First-principles data

With HSE06, we obtain for orthorhombic Cd3Zn2Se2Te3 [Imm2] (ε_biax = -2% in the (010) plane) a lowest zone-centre optic mode frequency (negative when imaginary) of 28.85 cm-1.

With PBEsol+DMFT, we obtain for Heusler TiCo2Al (uniaxial strain ∥ [110]: +2%) a maximum PM-phase persistent d-shell moment of 0.360 μ_B, a largest instantaneous d-shell moment m_inst of 1.582 μ_B and a quasiparticle mass enhancement of 1.693.

With PET-MAD-S 1.6 (machine-learned potential), we obtain for tetragonal Cs2AsF5 [I4mm] a V/N of 22.3 Å3/atom.

Calculations on trigonal Al3Ru2 [P-3m1] (at the lattice parameters of Al3Ni2) with HSE06 yield a calculated E_gap of 0.00 eV.

With r²SCAN+D3(BJ), we obtain for trigonal HfSn3S3Se5 [P3m1] (uniaxial strain ∥ [11-20]: +1%) a V/N of 25.0 Å3/atom.

With SG4, we obtain for monoclinic W3Si2Ge4 [C2] a formation energy referenced to the P6222 phases of WSi2 and WGe2 of 24.85 meV/atom.

With MACE-MPA-0+D3(BJ) (machine-learned potential), we obtain for monoclinic Al2Ga2GeAs2Se [C2] a K_0 of 70 GPa.

With r2SCAN, we obtain for orthorhombic InSbO4 [Cmcm] an E_f of -1.47 eV per atom.

With PET-MAD-S 1.6 (machine-learned potential), we obtain for monoclinic Si3GeC6 [Cm] (ε_biax = -1.5% in the (100) plane) (remark: without LO-TO splitting) a highest optical phonon frequency at Γ of 1001 cm-1.

Calculations on orthorhombic Mo [Fddd] with HSE06 yield a calculated E_gap of 0.00 eV. Measurements on Mo (phase not stated) find a band gap of 0 eV (a metal, no gap).

With SevenNet-l3i5 (machine-learned potential), we obtain for rhombohedral CdZn4Se2Te3 [R3m] a V/N of 28.4 Å3/atom.

Calculations on monoclinic SbTeS [C2/m] with PBEsol yield a directionally averaged hole effective mass (harmonic mean) of 0.236 m_e.

With SevenNet-l3i5 (machine-learned potential), we obtain for TiTaAl4 [Amm2] (remark: without LO-TO splitting) a highest optical phonon frequency at Γ of 350 cm-1.

With HSE06+D3, we obtain for rhombohedral F [R-3m] (at 1 GPa) (remark: doubtful: the pseudopotential, basis or grid may have caused an error) a mass per unit volume of 2.219 g/cm^3. Measurements on F2 (solid) at ambient pressure find a density of 1.9 g/cm³.

With PBEsol, we obtain for MgCN2 [C2/m] a K_0 of 104 GPa.

Calculations on tetragonal TaRu2Pt [I-4m2] with LDA yield a V/N of 14.3 Å3/atom.

With r2SCAN, we obtain for tetragonal Sc4RuCo [I422] an E_f of -0.32 eV per atom.

With GFN1-xTB (tight binding), we obtain for tetragonal Ag2SeI4 [I4/m] a K_0 of 12 GPa.

With r2SCAN, we obtain for Sb3AlN3P [P3m1] a lowest zone-centre optic mode frequency (negative when imaginary) of 41.84 cm-1.

Calculations on cubic Ba2SrSO6 [Fm-3m] with BLYP yield a calculated E_gap of 3.64 eV.

With MEAM (force field), we obtain for rock-salt TiC (uniaxial strain ∥ [111]: -1%) a V/N of 10.7 Å3/atom. In the lab, unstrained TiC (Fm-3m) shows a volume of 10.13 Å³/atom (diffraction).

With PET-OMAD-S (machine-learned potential), we obtain for fluorite-type PtSn2 (ε_biax = -1% in the (111) plane) a lowest zone-centre optic mode frequency (negative when imaginary) of 121.5 cm-1.

With r2SCAN, we obtain for trigonal Mg2CdHgTe4 [P3m1] ((0001) biaxial strain, ε_∥ = +2%, ε_⊥ = 0) a lowest zone-centre optic mode frequency (negative when imaginary) of 22.39 cm-1.

Calculations on monoclinic HfZrS3Se [Pm] (uniaxial strain ∥ [001]: -1%) with r²SCAN+D3(BJ) yield a lowest zone-centre optic mode frequency (negative when imaginary) of 66.19 cm-1.